Computed values

At the LAK level, Na2CaBr4 (space group I4/mmm) shows a mean electron effective mass of 0.42 electron masses.
According to DFT-r2SCAN, SnSiGeO6 (space group P1) (ε_biax = +1.6% in the (010) plane) has a longest distance from Si to its first shell of neighbours of 1.637 Å and a strain normal to the (010) plane of -1.628 %.
According to DFT-PBEsol, La3Au3Bi4 (space group I-43d) (pressure: 1 GPa) has a volume of 27 Å³ per atom.
At the TASK level, ilmenite-type calcium stannate shows a mean electron effective mass of 0.48 electron masses.
According to PET-OMat-S (machine-learned potential), Ti4Mo (space group I4/m) (+1.5% uniaxial strain along [100]) has a volume of 17 Å³ per atom.
At the DFT-r2SCAN level, Lu2AsO2 (space group I4/mmm) shows a formation energy of -2.9 eV per atom.
According to DFT-r2SCAN, TeS (space group P1) (remark: doubtful: it relaxed to a cell whose proportions differ from the given one's by over 8%) has a volume of 30 Å³ per atom.
According to DFT-PBEsol, Hf3Co2Ir2Si5 (space group Pmm2) has a formation energy of -0.7 eV per atom.
At the DFT-PBEsol level, In3AlSb4 (space group C2/m) (C2/m-ordered, unlike-pair fraction 46%) shows a formation energy of 0.0 eV per atom.
According to DFT-r2SCAN, Mo3Sb (space group Pm-3n) (ε_biax = +2% in the (001) plane) has a volume of 17 Å³ per atom.
Experimentally, unstrained GaAs (F-43m) has a volume of 22.59 Å³/atom (diffraction). At the GFN1-xTB (tight binding) level, SC16 gallium arsenide (-1.5% strain applied along the [111] axis) shows a volume of 22 Å³ per atom.
According to DFT-PBEsol, molybdenum triboride (MoB3) (space group R-3m) has an elastic constant C33 of 436.9 GPa, an elastic constant C44 of 257.7 GPa, a Poisson's ratio (Hill average) of 0.179, a longitudinal speed of sound in a polycrystal of 10.01 km/s, a transverse speed of sound in a polycrystal of 6.257 km/s and an elastic Debye temperature of 984.7 K.